| crystal | symmetry | theory | average volume per atom [A^3/atom] | measured |
|---|---|---|---|---|
| tetragonal Ba122 | - | PBEsol | 19.0 | volume = 20.43 Å³/atom (293 K, diffraction) |
| In2PN | P-4m2, tetragonal | PET-OMAD-S (machine-learned potential) | 20.0 | - |
| Sr2SnZrO6 | I4/m, tetragonal | r²SCAN | 13.6 | - |
| hexagonal close-packed magnesium | - | r²SCAN | 22.4 | volume = 23.79 Å³/atom (diffraction) |
| MnBiSbTe4 | R3m, rhombohedral | PBE+D3(BJ) | 29.8 | - |
| SnGeBi4Se8 | Cm | r²SCAN+D3(BJ) | 28.0 | - |
| ReWMo2P4As4 | P1, triclinic | PBEsol | 15.5 | - |
| RbSbF6 | R-3 | PBEsol | 16.9 | - |